DFT results

According to PBE+U, ZrW2O8 in P213 has a lattice parameter a of 9.290 Å. When ZrW2O8 (P213) is measured, a = 9.155 Å (diffraction).
According to r²SCAN+U, γ-tungsten oxide (W$_{18}$O$_{49}$) has a lattice parameter a of 13.980 Å, a b-axis lattice constant of 3.787 Å, a c-axis length of 17.950 Å and a beta of 110.14 deg. In the lab, it shows a = 18.329, b = 3.784, c = 14.037 Å (polycrystal, powder X-ray diffraction, on the paper's own axes).
According to optB88-vdW, Li$_{2}$WO$_{4}$-I has a lattice parameter a of 14.391 Å and a c-axis length of 9.611 Å. In the lab, it shows a = 14.361 Å (trigonal, 300 K, powder XRD).
At the MS2 level, rhombohedral B$_{6}$P in R$\bar{3}$m shows a lattice parameter a of 5.959 Å and a c-axis length of 11.793 Å. Experimentally, B6P (R-3m) has a = 5.99, c = 11.84 Å (rhombohedral).
At the vdW-DF2 level, tetragonal Na$_{2}$Ti$_{2}$Sb$_{2}$O in I4/mmm shows a lattice parameter a of 4.247 Å and a c-axis length of 16.884 Å. In experiments on it, a = 4.16, c = 16.558 Å (anti-K2NiF4 type, 150 K, powder neutron diffraction).
According to r2SCAN, hexagonal Hg$_{3}$AsS$_{4}$Cl in P6$_{3}$mc has a lattice parameter a of 7.508 Å. Experimentally, Hg3AsS4Cl (P63mc) has a = 7.45, c = 9.022 Å (single crystal, 293 K, single-crystal X-ray diffraction).
At the PBE level, D023 ZrAl3 in I4/mmm shows a lattice parameter a of 4.016 Å and a c-axis length of 17.327 Å. In experiments on ZrAl3 (I4/mmm), a = 3.999, c = 17.283 Å.
At the vdW-DF-cx level, Bi2Fe4O9 in Pbam shows a lattice parameter a of 7.912 Å, a b-axis lattice constant of 8.451 Å and a c-axis length of 5.942 Å. Experimentally, it has a = 7.975, b = 8.441, c = 6.004 Å (orthorhombic Pbam, 200 K, neutron powder diffraction, on the paper's own axes).
According to B3LYP, Heusler Pd$_{2}$ZrIn has a lattice parameter a of 6.670 Å. Experiment gives it a = 6.553 Å (polycrystal, powder X-ray diffraction).
According to vdW-DF3-opt2, beta-Bi$_{2}$Mo$_{2}$O$_{9}$ has a lattice parameter a of 11.872 Å, a b-axis lattice constant of 10.828 Å, a c-axis length of 16.819 Å and a beta of 134.64 deg.
According to rev-vdW-DF2, BaV2O6·H2O in P212121 has a lattice parameter a of 7.377 Å, a b-axis lattice constant of 8.998 Å and a c-axis length of 9.814 Å.
According to rev-vdW-DF2, cubic LuN in Fm$\bar{3}$m has a lattice parameter a of 4.737 Å. In the lab, it shows a = 4.756 Å (rock salt).